ordered Hg0.5Zn0.5Te (Cm, no. 8) by HSE06 + SOC → electrical conductivity per relaxation time σ/τ of the undoped material at 600 K 0.0021 ×10¹⁸ per Ω m s, electrical conductivity per relaxation time σ/τ of the undoped material at 900 K 0.041 ×10¹⁸ per Ω m s
SiO2 (P6322, no. 182) by r²SCAN → nearest-neighbour bond length d(Si–O) 1.60 Å
ScAsS3 (Pnma) by r2SCAN+rVV10 → average on-site force constant of Sc 156 N/m, average on-site force constant of As 136 N/m, average on-site force constant of S 120 N/m
K2CsSb (Fm-3m, no. 225), CB electrons by HSE06 + SOC → Seebeck coefficient at 900 K and a carrier concentration of 1e+18 cm⁻³ -515 μV/K, Seebeck coefficient at 900 K and a carrier concentration of 1e+19 cm⁻³ -329 μV/K, Seebeck coefficient at 900 K and a carrier concentration of 1e+20 cm⁻³ -190 μV/K
CuBi3SrS6 (Pmc21, no. 26), 300 K by r²SCAN → frequency at 50% cumulative lattice thermal conductivity 26 1/cm, frequency at 90% cumulative lattice thermal conductivity 79 1/cm
Ga2Te5 (Cc) by r2SCAN + SOC (remark: The undoped crystal's own electrons and holes change the coefficient by 10 μV/K or more up to 10¹⁹ per cm³ at 900 K, and the second set's often at heavier doping and lower temperature too. Those values hang on the gap, and on giving electrons and holes the same relaxation time. r2SCAN usually makes a gap too narrow. HSE06 gives these bands a gap of 1.11 eV) → electrical conductivity per relaxation time σ/τ of the undoped material at 600 K 0.0026 ×10¹⁸ per Ω m s, electrical conductivity per relaxation time σ/τ of the undoped material at 900 K 0.076 ×10¹⁸ per Ω m s
Na2SrMgBi2 (Pmc21) by r2SCAN+rVV10 (remark: without LO-TO splitting) → maximum zone-center phonon frequency (no LO-TO splitting) 227 1/cm
VNaCs2O4 (P21/m, no. 11) by r²SCAN → vibrational Helmholtz free energy at 50 K 52 meV/atom, vibrational Helmholtz free energy at 100 K 48 meV/atom, vibrational Helmholtz free energy at 200 K 29 meV/atom, vibrational Helmholtz free energy at 298 K 2 meV/atom, vibrational Helmholtz free energy at 600 K -119 meV/atom, vibrational Helmholtz free energy at 1000 K -337 meV/atom
VP2O7 (P21, no. 4) by r2SCAN+U (remark: without LO-TO splitting) → maximum zone-center phonon frequency (no LO-TO splitting) 1257 1/cm
Al2Sr2O5 (Ima2, no. 46) by r²SCAN → electron Fröhlich coupling constant 2.47, electron polaron stabilization energy 163 meV, e⁻ polaron eff. mass 0.81 m_0, hole polaron coupling constant (Froehlich alpha) 5.17, polaron binding energy for holes 351 meV, mean longitudinal optical phonon energy 64 meV
salesite (CuIO4H) by r2SCAN+rVV10 → mean atomic volume 11.8 Å3/atom; vs experimental value: volume = 12.35 Å³/atom (diffraction)
Hf3Ba4O10 (I4/mmm, no. 139), 600 K by r²SCAN → lattice thermal conductivity along the a axis 2.8 W/m-K, lattice thermal conductivity along the b axis 2.8 W/m-K, lattice thermal conductivity along [001] 1.7 W/m-K
AlGaIn2Te4 (C2, no. 5) by r2SCAN + SOC (remark: The undoped crystal's own electrons and holes change the coefficient by 10 μV/K or more up to 10¹⁹ per cm³ at 600 K and up to 10²⁰ at 900 K, and the second set's often at heavier doping and lower temperature too. Those values, of which some even have their sign reversed, hang on the gap, and on giving electrons and holes the same relaxation time. r2SCAN usually makes a gap too narrow. HSE06 gives these bands a gap of 0.70 eV) → undoped electrical conductivity over relaxation time along the third principal axis at 300 K 0.00023 ×10¹⁸ per Ω m s, undoped electrical conductivity over relaxation time along the third principal axis at 600 K 0.073 ×10¹⁸ per Ω m s, undoped electrical conductivity over relaxation time along the third principal axis at 900 K 0.60 ×10¹⁸ per Ω m s
CaLi2GeO4 (I-42m, no. 121), 600 K by r²SCAN → κ_L 3.7 W/m-K, κ_lat without phonon-isotope scattering 3.7 W/m-K, lattice thermal conductivity of a polycrystal with 100 nm grains 3.3 W/m-K, lattice contribution to the thermal diffusivity 1.0 mm²/s, volumetric heat capacity at constant volume 3.51 MJ/(m³ K), C_v-weighted anharmonic phonon linewidth as % of frequency 4.7
Al3CuP2Se2 (P-4m2, no. 115), 600 K by r²SCAN → median mean free path of heat carriers 18 nm, median speed of heat-carrying phonons 2.6 km s⁻¹, κ-weighted median phonon relaxation time 8.3 ps
Ba3CrSn2O9 (C2/m) by r2SCAN+U and HSE06 → largest ω_LO among the polar modes 763 1/cm
Ca3NF3 (Pm-3m, no. 221) by r²SCAN → electronic dielectric constant 3.14, ionic part of the relative permittivity 7.51, refractive index (RI) 1.77, birefringence magnitude 0.000, normal-incidence reflectivity from ε_∞ 0.077, electronic polarisability 10.9 Å³ per formula unit
VSbP2O8 (P21/m, no. 11), 300 K by r2SCAN+U → grain-interior phonon thermal conductivity parallel to a at 100 nm grain size 2.3 W/m-K, lattice thermal conductivity κ_L of an individual 100 nm crystallite along the b axis 2.9 W/m-K, intragranular κ_lat along the c axis (grain size 100 nm) 2.8 W/m-K
Ca6Ge2O (Fm-3m, no. 225), free holes by HSE06 + SOC → Seebeck coefficient at 600 K and a carrier concentration of 1e+18 cm⁻³ 697 μV/K, Seebeck coefficient at 600 K and a carrier concentration of 1e+19 cm⁻³ 525 μV/K, Seebeck coefficient at 600 K and a carrier concentration of 1e+20 cm⁻³ 330 μV/K, Seebeck coefficient at 600 K and a carrier concentration of 1e+21 cm⁻³ 157 μV/K
TiZr3Pb4O12 (P1, no. 1) by r²SCAN → average on-site force constant of Pb 93 N/m, average on-site force constant of Zr 337 N/m, average on-site force constant of Ti 311 N/m, average on-site force constant of O 158 N/m
SrGaIrO6 (P312) by r²SCAN (remark: has imaginary modes) → most negative phonon frequency -87 1/cm
NbGaBa2O6 (Fm-3m, no. 225), 300 K by r²SCAN → κ_L 7.2 W/m-K, κ_lat without phonon-isotope scattering 7.3 W/m-K, lattice thermal conductivity of a polycrystal with 100 nm grains 5.0 W/m-K, lattice contribution to the thermal diffusivity 2.8 mm²/s, volumetric heat capacity at constant volume 2.58 MJ/(m³ K), C_v-weighted anharmonic phonon linewidth as % of frequency 2.5
MnZnO3 (R-3, no. 148) by r2SCAN+U → one-dimensional rms displacement of Zn atoms at 0 K 0.042 Å, one-dimensional rms displacement of Mn atoms at 0 K 0.034 Å, one-dimensional rms displacement of O atoms at 0 K 0.052 Å
GaMnLa3Se7 (P63, no. 173) by r2SCAN+rVV10 → magnetization M 0.00 μB per atom